Computed values

| Compound | Symmetry | Functional | Calculated electronic band gap [eV] | experiment |
|---|---|---|---|---|
| Sr2GaSe4 | P21/c | hybrid DFT (HSE06) | 1.67 | - |
| Mg2GeSe4 | I-4 | hybrid DFT (HSE06) | 2.60 | Mg2GeSe4 (orthorhombic, Pnma): band gap 2.02 eV (single crystal) |
| Bi$_{16}$O$_{40}$S$_{7}$Si | P1, no. 1 | hybrid DFT (HSE06) | 3.66 | - |
| indium aluminum telluride (InAlTe$_{3}$) | Cc, no. 9 | hybrid DFT (HSE06) | 1.60 | - |
| AgCNO | Cmcm | hybrid DFT (HSE06) | 3.20 | optical gap 4.0 eV (optical) |
| Al$_{3}$Cr$_{4}$Mg$_{4}$PtS$_{16}$ | P2/m, no. 10 | hybrid DFT (HSE06) | 0.71 | - |
| Sr5Nb4O15 | P-3m1 | hybrid DFT (HSE06) | 4.04 | Sr5Nb4O15 (P-3c1): band gap 4.04 eV (powder, diffuse reflectance onset) |
| Na$_{16}$PRb$_{8}$Sb$_{7}$Se$_{32}$ | I-42m, no. 121 | HSEsol | 2.51 | - |
| magnesium cadmium sulfide (MgCd$_{4}$S$_{5}$) | I-4, no. 82 | DD-RSH-CAM with spin-orbit coupling | 3.24 | - |
| lead manganese tin telluride (Pb$_{7}$MnSn$_{8}$Te$_{16}$) | Cm, no. 8 | DFT (r2SCAN) | 0.41 | - |
| Cu3TaTe2S2 | Cmm2 | HSE06+D3 | 1.85 | - |
| In2W3O12 | Pbcn | hybrid DFT (HSE06) | 6.15 | - |